1. half-Heusler AsIrTi: r2SCAN meta-GGA mean atomic volume 17.2 Å³ per atom
2. WV2C2 [R-3m]: SevenNet-l3i5 (machine-learned potential) mean atomic volume 11.1 Å³ per atom
3. Nb4Si3GeTe4 [I-42m]: rVV10 mean atomic volume 22.0 Å³ per atom
4. B₂Ba₂CaS₅Se [No. 8]: DFT (PBEsol) mean atomic volume 23.7 Å³ per atom
5. CSi₃ [No. 31], -1.5% biaxial strain in the (100) plane: r2SCAN meta-GGA mean atomic volume 14.4 Å³ per atom
6. AsBeGeP [No. 9]: HSEsol+SOC mean atomic volume 18.1 Å³ per atom
7. SrPb3Te4 [Cmmm]: PET-OMat-S (machine-learned potential) mean atomic volume 36.2 Å³ per atom
8. Nb7Pt [P4/mmm]: r2SCAN meta-GGA mean atomic volume 17.6 Å³ per atom
9. AgNa₂NbO₄ [No. 121]: GAM mean atomic volume 16.8 Å³ per atom
10. AgCdGeNaSe₄ [No. 82]: DFT (PBEsol) mean atomic volume 26.8 Å³ per atom
11. AlAuI₄ [No. 82]: N12 mean atomic volume 43.0 Å³ per atom
12. ordered Mg₀.₅Hg₀.₅S₀.₂₅Se₀.₇₅ [No. 156]: DFT (PBEsol) mean atomic volume 26.6 Å³ per atom
13. AgCuSe₄SiZn [No. 82], +1% biaxial strain in the (100) plane: PET-MAD-S 1.6 (machine-learned potential) mean atomic volume 22.8 Å³ per atom
14. AgNTi₂Zr [No. 123]: r²SCAN+D3(BJ)+SOC mean atomic volume 15.1 Å³ per atom
15. Hg₅S₇Zn₂ [No. 119]: DFT (PBEsol) mean atomic volume 23.4 Å³ per atom
16. Pb₂Sc₃ [No. 166]: DFT-LDA mean atomic volume 25.2 Å³ per atom
17. rock-salt NTi [No. 225], +1% biaxial strain in the (111) plane: MEAM (force field) mean atomic volume 9.7 Å³ per atom; vs expt.: unstrained NTi (Fm-3m): volume = 9.49 Å³/atom (diffraction)
18. MoPt2-type Pt₂W, +2% biaxial strain in the (001) plane: OFR2 mean atomic volume 15.4 Å³ per atom
19. AlS₂Sn [No. 166]: r2SCAN meta-GGA mean atomic volume 21.2 Å³ per atom
20. La₃PSSe [No. 5]: r2SCAN meta-GGA mean atomic volume 27.3 Å³ per atom
21. Pt₂RuZn [No. 123]: DFT-LDA mean atomic volume 13.8 Å³ per atom
22. AgGeP₃Si [No. 1]: DFT (PBEsol) mean atomic volume 19.8 Å³ per atom
23. AgBaGaZn₂ [No. 44], at 3 GPa: DFT (PBEsol) mean atomic volume 20.8 Å³ per atom
24. ordered GaTe₀.₂₅Se₀.₂₅S₀.₅ [No. 8], -1% biaxial strain in the (100) plane: rVV10 mean atomic volume 25.6 Å³ per atom
25. Pt2Ge3SeTe4 [Imm2]: DFT (PBEsol) mean atomic volume 22.3 Å³ per atom
26. AgAuZr₂ [No. 65]: DFT (PBEsol) mean atomic volume 18.9 Å³ per atom
27. LuO₄Sr [No. 8]: r2SCAN meta-GGA mean atomic volume 14.2 Å³ per atom
28. Ag₂BeS₄Ti [No. 121]: DFT (PBEsol) mean atomic volume 19.5 Å³ per atom
29. C₃Ta₄Ti₂ [No. 156]: DFT (PBEsol) mean atomic volume 13.3 Å³ per atom
30. AuGaSSe [No. 8]: rVV10 mean atomic volume 23.9 Å³ per atom
31. Al₂BiP [No. 122], +1.5% uniaxial strain along [001]: DFT (PBEsol) mean atomic volume 25.5 Å³ per atom
32. AgSbSn [No. 216]: PBEsol+D3 mean atomic volume 24.7 Å³ per atom